Simulation summary

calcium oxide, under an applied pressure of 15 GPa
functional: PBE+D3(BJ)
computed bandgap energy: 3.56 eV
experiment: CaO (Fm-3m) at ambient pressure: band gap = 6.9 eV (direct, optical)

CaTl (#166)
functional: PBEsol
D(E) averaged from about 0.4 eV below to about 0.4 eV above E_F: 0.490 states/eV per atom
Voigt–Reuss–Hill shear modulus: 21.26 GPa
isotropic Young's modulus in the Voigt–Reuss–Hill (VRH) scheme: 53.59 GPa
elastic stiffness constant C11: 73.57 GPa
elastic stiffness constant C12: 22.62 GPa
elastic stiffness constant C13: 15.46 GPa

ZrSi2N3 (#164)
functional: PET-OMat-S (machine-learned potential)
elastic stiffness constant C44: 130.4 GPa
Poisson's ratio ν_H in the Hill approximation: 0.243
speed of sound (longitudinal, polycrystalline): 8.557 km/s
transverse acoustic velocity v_T in polycrystalline form: 4.984 km/s
Debye temperature from elastic constants: 777.9 K

SrMg2Sb2 (P-3m1)
functional: PBEsol
ε_s: 15.8

HfTi3B8 (#191)
functional: PET-OMAD-S (machine-learned potential)
mean atomic volume: 8.8 Å³/atom

anatase titanium dioxide, under an applied pressure of 5 GPa
functional: r²SCAN
hole effective mass (harmonic mean over directions): 1.421 mₑ
experiment: TiO2 (anatase, I41/amd) at ambient pressure: hole mass = 0.8 m_e

Cs2AgBiCl6 double perovskite (Fm-3m)
functional: r²SCAN
hole effective mass (harmonic mean over directions): 0.437 mₑ

delafossite AgInO2 (R-3m), +1% biaxial strain in the (0001) plane
functional: PBEsol
mean atomic volume: 14.8 Å³/atom
experiment: unstrained AgInO2 (R-3m): volume = 14.63 Å³/atom (diffraction)

sodium azide (#166), starting from the R-3m structure
functional: vdW-DF-C09
lowest optical-branch frequency at the BZ center (negative for an imaginary mode): 127.6 cm⁻¹

ScGaN2 (#166)
functional: PW91
hole effective mass (harmonic mean over directions): 0.631 mₑ

PbZnS2 (#186)
functional: PBEsol
remark: without LO-TO splitting
maximum zone-center phonon frequency (no LO-TO splitting): 313 cm⁻¹

RuPtAgAl (#216)
functional: r²SCAN
mean atomic volume: 14.8 Å³/atom